At the DFT-PBEsol level, ScTaGe2Te2 (P4mm, no. 99) shows a density of states N(E) averaged over approximately EF ± 0.4 eV of 0.312 states/eV per atom.

According to DFT-PBE, Fe2TeSO8F2 (C2, no. 5) has a largest on-site spin moment of 4.118 μ_B.

At the DFT-PBE level, a sheet of MoPBr (R3m) (4 layers) (remark: doubtful) shows a work function Φ of 3.47 eV.

Experimentally, bulk AlAs (zinc blende, F-43m) has a smallest direct gap of 2.9 eV (photoresponse of surface barrier contact). According to HSE06@PBE, zinc blende AlAs(110) surface (F-43m, no. 216) (6.0 Å film) has a calculated lowest direct band-gap energy E_dir of 1.221 eV.

At the revPBE level, the (111) surface of AuSn2 (Fm-3m) (15.4 Å film) shows a work function Φ of 3.86 eV.

At the MACE-MPA-0 (machine-learned potential) level, Li4GeSiS6 (Cm, no. 8) shows a lowest ω_opt(Γ) (< 0 if imaginary) of 78.98 cm-1.

At the r2SCAN+rVV10 level, a two-dimensional crystal of SnSSe (Cm, no. 8) (2 layers) (remark: doubtful) shows a CBM effective mass of 0.34 m₀.

At the PET-MAD-S 1.6 (machine-learned potential) level, GeSc2Te4(100) surface (I-4m2, no. 119) (14.6 Å film) shows a specific surface energy of 0.23 J m-2.

According to DFT-PBE, Ta_i⁰ in Ta2N (P-31m, no. 162) (27-atom cell, N-rich) has a formation energy E_f of 11.24 eV.

At the DFT-PBEsol level, the (100) surface of cristobalite-type BAsO4 (I-4) (4.5 Å film) shows a specific surface energy of 1.37 J m-2.

At the revPBE+D3 level, a two-dimensional crystal of Ga8Se5S3 (Cm, no. 8) (2 layers) shows a calculated lowest direct band-gap energy E_dir of 1.900 eV.

At the DFT (LDA) level, In3Ga2P4As(11-20) surface (R3m, no. 160) (8.2 Å film) shows a conduction band minimum below the vacuum level of 4.00 eV.

According to DFT-PBE, Pd2TeS3 (P21) has a minimum distance between any two atoms of 2.400 Å.

As measured, Si0.5Ge0.5 (alloy, amorphous) has an optical gap of 1.43 eV (film, hydrogenated a-Si,Ge:H, about 50 at.% Ge, magnetron sputtered, Tauc plot). According to DFT-PBEsol, SiGe (Cm, no. 8) has a calculated maximum gap around the Fermi energy of 0.420 eV and a calculated HOMO-LUMO energy gap ΔEHL of 0.420 eV.

According to DFT-PBE, tetragonal WO3(100) surface (P4/ncc, no. 130) (7.9 Å film) has an ionization potential of 8.62 eV.

According to DFT-PBE, SiC (P6_3/mmc, no. 194) has a density of states N(E) averaged over approximately EF ± 0.2 eV of 0.122 states/eV per atom.

According to DFT (LDA), a two-dimensional crystal of WSe2 has an ionization potential of 5.37 eV.

According to MACE-MPA-0 (machine-learned potential), SnGeSb2TeSe4 (Cm, no. 8) has a volume per atom of 30.3 Å³/atom.

At the PET-OMat-S (machine-learned potential) level, Pb4SSe3(110) surface (P4/mmm, no. 123) (15.1 Å film) shows a specific surface energy of 0.17 J m-2.

In experiments on bulk InN (zincblende, F-43m), the band gap is 0.61 eV (direct). At the revPBE+D3(BJ) level, zinc blende InN(110) surface (8.8 Å film) shows a calculated lowest direct band-gap energy E_dir of 0.527 eV.

At the optB88-vdW level, a (001)-cut slab of W2Mo5 (about 10 Å thick ({411} on the underlying cubic axes)) shows a density of states N(E) averaged over approximately EF ± 0.2 eV of 0.888 states/eV per atom.

According to SevenNet-0 (machine-learned potential), SnGe3F8 (C2) has a formation energy from the elements of -2.14 eV atom⁻¹.

According to rev-vdW-DF2, ScAlN2(001) surface (I4_1/amd, no. 141) (4.2 Å film) has a conduction band minimum below the vacuum level of 2.80 eV.

At the DFT-PBEsol level, Sc substituting for Nb in YNbSi4 (C2) (1 in 5) shows a length of lattice vector a of 3.652 Å, a cell length b of 15.29 Å, a length of lattice vector c of 3.645 Å, an average bond length at the dopant site (10 nearest neighbors) of 2.748 Å and a change in cell volume per atom of 1.109 %.

According to DFT-PBEsol, B19 WIr(100) surface (11.1 Å film) has a specific surface energy of 3.04 J m-2.

According to DFT-PBE, Ta4AsP3 (Cm) has a formation energy from the elements of -0.84 eV atom⁻¹.

According to DFT-HSE06, the (10-10) surface of In5GaN6 (P31m) (10.4 Å film) has a calculated electronic band gap of 1.27 eV.

At the DFT-r2SCAN level, CuPt-ordered GaAlAs2(11-20) surface (12.2 Å film) shows a ⟨dNN⟩ of 2.437 Å, a film thickness measured between the outermost atomic centers of 10.50 Å and a minimum distance between any two atoms of 2.419 Å.

According to DFT (LDA), a sheet of HfSSe (P3m1) (1 layer) has a CBM effective mass of 0.33 m₀.

At the DFT-r2SCAN level, the (010) surface of NiAuSn8 (C222) (11.4 Å film) (remark: doubtful: it includes the strain energy of another functional's geometry) shows a specific surface energy of 0.40 J m-2.

According to DFT (LDA), InGaSeTe (P3m1) (remark: doubtful) has a stiffness matrix element C44 of 10.65 GPa and a Voigt-Reuss-Hill Poisson ratio ν_VRH of 0.263.

At the DFT-r2SCAN level, HfGeSn4N8 (Pm, no. 6) shows an average distance d_avg from Ge to the 4 nearest atoms of 1.910 Å and an average distance d_avg from Hf to the 4 nearest atoms of 2.016 Å.